{"compound": "cubic magnesium zinc oxide Mg₃ZnO₄", "space_group": "Pm-3m, cubic", "method": "RPBE", "energy difference ΔE with respect to the R-3m phase [meV atom⁻¹]": -4.32}
{"compound": "double perovskite strontium zinc tungstate", "space_group": "P2₁/c, monoclinic", "system": "under uniaxial strain of +1.5% in the [010] direction", "method": "PET-MAD-S 1.6 (machine-learned potential)", "E(ε) − E(0) [meV atom⁻¹]": 1.402, "uniaxial stress σ (positive in tension) [GPa]": 2.386}
{"compound": "Na2KScF6", "space_group": "Fm-3m", "method": "PBEsol", "mean atomic volume [Å^3/atom]": 17.4}
{"compound": "Mo2Co", "space_group": "I4/mcm", "method": "EAM (force field)", "mean atomic volume [Å^3/atom]": 14.3}
{"compound": "orthorhombic Co₃Pt₃Al₂ intermetallic", "space_group": "Fmmm, orthorhombic", "system": "cell parameters taken from Co₃Au₃Al₂", "method": "PBEsol", "density of states within about 0.2 eV of the Fermi energy [states/eV per atom]": 1.167, "degree of spin polarisation around EF [%]": -76.52, "maximum atom-resolved spin moment [Bohr magnetons]": 1.611}
{"compound": "face-centered cubic antimony", "method": "LDA", "mean atomic volume [Å^3/atom]": 26.7, "observed": "volume 24.49 Å³/atom (diffraction)"}
{"compound": "TiSn3S7Se", "space_group": "P3m1", "system": "-2.4% uniaxial strain along [1-100]", "method": "HSE06", "calculated minimum direct energy gap [eV]": 0.751}
{"compound": "epsilon-iron monosilicide", "space_group": "P2₁3, cubic", "system": "under uniaxial strain of +2.4% in the [001] direction", "method": "PBE", "remark": "doubtful: the gap is so narrow that the bands may be crossed or inverted", "calculated minimum direct energy gap [eV]": 0.147, "observed": "unstrained FeSi (cubic FeSi (B20), P213): smallest direct gap 0.07 eV (single crystal, 7 K, spectroscopic ellipsometry)"}
{"compound": "GeSnO4", "space_group": "P-4m2", "method": "HSE06@PBE", "calculated band gap [eV]": 2.06}
{"compound": "hexagonal tantalum niobium nitride TaNb₄N₅", "space_group": "P-6m2, hexagonal", "method": "PBEsol", "E_f [eV/atom]": -1.38}
{"compound": "tetragonal Ag₂Cu₂PF", "space_group": "P4mm, tetragonal", "system": "under 10 GPa", "method": "LDA", "volume strain εV [%]": -12.12}
{"compound": "hexagonal MnSe (manganese selenide)", "space_group": "P6₃/mmc, hexagonal", "method": "PBEsol", "lowest optical phonon frequency at Γ (imaginary shown as negative) [cm^-1]": 98.89}
{"compound": "tetragonal Fe₆AlAsN₂", "space_group": "I-42m, tetragonal", "method": "PET-OMat-S (machine-learned potential)", "E_f [eV/atom]": -0.18}
{"compound": "tetragonal ScZr₃Al₁₂ intermetallic", "space_group": "P4mm, tetragonal", "method": "PBE", "density [g/cm³]": 3.810, "mean nearest-neighbour distance [Å]": 2.847, "lattice parameter a [Å]": 4.024, "length of lattice vector c [Å]": 17.29, "mean bond length between the Zr site and its 12 nearest neighbours [Å]": 2.921}
{"compound": "osarsite (OsAsS)", "space_group": "P2₁/c, monoclinic", "method": "PBEsol", "mean bond length between the Os site and its 7 nearest neighbours [Å]": 2.463}
{"compound": "orthorhombic LaSb₂ (lanthanum diantimonide)", "space_group": "Cmcm, orthorhombic", "system": "(001) plane strained biaxially by +1%, remaining dimensions unchanged", "method": "CHGNet 0.3.0 (machine-learned potential)", "remark": "doubtful: it relaxed to a cell whose proportions differ from the given one's by over 8%", "E(ε) − E(0) [meV atom⁻¹]": 2.542, "average in-plane stress (tensile positive) [GPa]": 1.275}